compound  symmetry  system  theory  remark  result  experiment
dilead trioxide  #62  (001) slab, d_slab = 5.9 Å  r2SCAN+rVV10  -  γ_surf 0.59 J/m2  -
Rh₅PtAl₆  #12  Cd(Al) (next to 6 Al, 2 Pt and 6 Rh), 1 of 18 replaced  DFT-r2SCAN  -  D(E) averaged from about 0.4 eV below to about 0.4 eV above E_F 0.319 states/eV per atom  -
GaSb  P42/mnm  -  DFT-HSE06  -  calculated E_g^dir 0.779 eV  GaSb (F-43m): band gap = 0.68 eV (300 K)
CsRbPdSe₂  #44  (100) slab, d_slab = 3.8 Å  rev-vdW-DF2  -  electron affinity (EA) 3.20 eV  -
In₅P₃AsSb  #8  V(P)× (site 2 of 3), supercell size: 30 atoms, reference: pure elements  PET-OMAD-S (machine-learned potential)  -  formation enthalpy 2.12 eV  -
Nb₃S₄  #164  -  r2SCAN+D3(BJ)  -  cell parameter a 3.286 Å; unit cell dimension c 12.67 Å; mass density 5.705 g/cm³; mean nearest-neighbour distance 2.482 Å; average spacing between neighboring layers 12.67 Å  -
In8As7Sb  R3  neutral In vacancy (site 4 of 4), 32-atom cell  MS0  -  calculated E_gap (HOMO-LUMO) 0.000 eV  -
Mg₂Ni₁₀AsP₃  #5  -  DFT-HSE06  -  volume per atom 12.4 Å³ per atom  -
ZrRu2Si2  I4/mmm  (100) surface, 6.1 Å film  DFT-PBEsol  -  γ_surf 2.60 J/m2  -
MoNbSe₄  #51  -  DFT-r2SCAN  doubtful: it includes the strain energy of another functional's geometry  formation energy from the elements -0.85 eV/atom  -
2H-stannic sulfide  -  Te(S), 1 of 18 replaced  rev-vdW-DF2  -  ΔE_sub 0.90 eV  -
clinopyroxene NaMnGe₂O₆  -  -  BLYP  -  maximum site-projected spin moment 3.605 Bohr magnetons  ordered moment = 1.92 μB (for Mn, 3 K, neutron powder diffraction)